A15 AuV3, +1% [001] uniaxial strain, lateral dimensions fixed by r2SCAN -> density of states within about 0.2 eV of the Fermi energy 1.603 states/eV per atom, elastic strain energy 1.561 meV per atom, uniaxial stress (+ tensile, − compressive) 3.777 GPa
Bi2CaIn4 (C2/m), fixed Li4CaBi2 cell by mTASK -> density of states within about 0.2 eV of the Fermi energy 0.528 states/eV per atom
VTiB2 (Pmc2_1), P = 10 GPa by PBEsol -> density of states within about 0.2 eV of the Fermi energy 0.413 states/eV per atom
Ni7Cr (Fm-3m) by OFR2 -> density of states within about 0.2 eV of the Fermi energy 1.483 states/eV per atom, near-E_F spin polarization -27.14 %, largest atomic spin magnetic moment 2.392 Bohr magnetons
PbY3C (Pm-3m), (110) in-plane biaxial strain of +1.6%, no out-of-plane cell relaxation by LDA -> density of states within about 0.2 eV of the Fermi energy 0.498 states/eV per atom
platinum monoboride (R-3m) by LDA -> density of states within about 0.2 eV of the Fermi energy 0.160 states/eV per atom, Fermi velocity averaged over the Fermi surface 3.857 10⁵ m/s
Sn2HfTe6 (C2/m) by r²SCAN+rVV10 (remark: doubtful) -> density of states within about 0.2 eV of the Fermi energy 0.420 states/eV per atom
Sn4ZnPt2 (R-3m), fixed Pt2AuSn4 cell by OFR2 -> density of states within about 0.2 eV of the Fermi energy 0.342 states/eV per atom
CoY3Te (P2_1/m) by HSE12s -> density of states within about 0.2 eV of the Fermi energy 0.393 states/eV per atom
WHfCSi (R3m) by PBEsol -> density of states within about 0.2 eV of the Fermi energy 0.413 states/eV per atom, Fermi velocity averaged over the Fermi surface 3.902 10⁵ m/s
Sn4CuPd2 (R-3m), (11-20) in-plane biaxial strain of +3%, no out-of-plane cell relaxation by GAM -> density of states within about 0.2 eV of the Fermi energy 0.427 states/eV per atom, elastic strain energy 14.06 meV per atom, average in-plane stress (tensile positive) 3.224 GPa
SnCuAg2 (P4/mmm) by r2SCAN -> density of states within about 0.2 eV of the Fermi energy 0.287 states/eV per atom, Fermi velocity averaged over the Fermi surface 11.60 10⁵ m/s, Voigt–Reuss–Hill shear modulus 26.26 GPa, modulus of elasticity (Hill average) 72.34 GPa, elastic stiffness coefficient c11 124.0 GPa, elastic stiffness coefficient c12 96.80 GPa
TaHf2S2Se4 (P3m1), -0.8% uniaxial deformation along [0001] by rev-vdW-DF2 -> density of states within about 0.2 eV of the Fermi energy 0.323 states/eV per atom, elastic strain energy 0.251 meV per atom, uniaxial stress (+ tensile, − compressive) -0.361 GPa
Sn2In2Ag3 (I4mm), +1% equibiaxial strain in (001) by PBEsol -> density of states within about 0.2 eV of the Fermi energy 0.325 states/eV per atom, elastic strain energy 0.263 meV per atom, average in-plane stress (tensile positive) 0.265 GPa
NiRu2Ti (P4/mmm), fixed WRu2Ni cell by PBEsol -> density of states within about 0.2 eV of the Fermi energy 1.003 states/eV per atom, Fermi velocity averaged over the Fermi surface 3.871 10⁵ m/s, Voigt–Reuss–Hill shear modulus 102.3 GPa, modulus of elasticity (Hill average) 268.0 GPa, elastic stiffness coefficient c11 340.1 GPa, elastic stiffness coefficient c12 159.9 GPa
cadmium oxide (Fm-3m), -3% uniaxial deformation along [001] by vdW-DF3-opt2 -> density of states within about 0.2 eV of the Fermi energy 0.171 states/eV per atom, Fermi velocity averaged over the Fermi surface 2.361 10⁵ m/s, elastic strain energy 5.571 meV per atom, uniaxial stress (+ tensile, − compressive) -4.594 GPa
CaLaGaGe (Amm2) by PBEsol -> density of states within about 0.2 eV of the Fermi energy 0.500 states/eV per atom, Fermi velocity averaged over the Fermi surface 3.089 10⁵ m/s, Voigt–Reuss–Hill shear modulus 34.37 GPa, modulus of elasticity (Hill average) 85.56 GPa, Poisson's ratio (Voigt–Reuss–Hill average) 0.245, v_L (polycrystal) 4.415 km s⁻¹
MoTaHfS6 (R3) by r²SCAN+rVV10 -> density of states within about 0.2 eV of the Fermi energy 0.135 states/eV per atom, near-E_F spin polarization 38.03 %, largest atomic spin magnetic moment 1.889 Bohr magnetons
CoRhAs2 (Pmn21) by HSE06 -> density of states within about 0.2 eV of the Fermi energy 0.323 states/eV per atom, energy difference ΔE with respect to the P21/m phase 29.61 meV per atom
Ge3Si6C (Imm2) by PBEsol -> density of states within about 0.2 eV of the Fermi energy 0.050 states/eV per atom
GaCuAu4 (Cmmm) by MS-PBEl -> density of states within about 0.2 eV of the Fermi energy 0.322 states/eV per atom
Ru3Cr (Pm-3m), +2.4% [001] uniaxial strain, lateral dimensions fixed by LDA -> density of states within about 0.2 eV of the Fermi energy 1.117 states/eV per atom, Fermi velocity averaged over the Fermi surface 4.205 10⁵ m/s
face-centered cubic zirconium by HSE06 -> density of states within about 0.2 eV of the Fermi energy 1.177 states/eV per atom, Fermi velocity averaged over the Fermi surface 5.529 10⁵ m/s, Voigt–Reuss–Hill shear modulus 41.66 GPa, modulus of elasticity (Hill average) 108.2 GPa, Poisson's ratio (Voigt–Reuss–Hill average) 0.298, v_L (polycrystal) 4.729 km s⁻¹; vs measured: Zr (P63/mmc): longitudinal speed of sound 4.695 km/s (polycrystal, 298 K, ultrasonic); Zr (hcp, P63/mmc): shear modulus 35 GPa, Young's modulus 96 GPa; Zr (α, P63/mmc): Poisson's ratio 0.35
Cd4CoIrBa2 (Amm2) by r2SCAN -> density of states within about 0.2 eV of the Fermi energy 0.471 states/eV per atom, near-E_F spin polarization -1.23 %, largest atomic spin magnetic moment 1.704 Bohr magnetons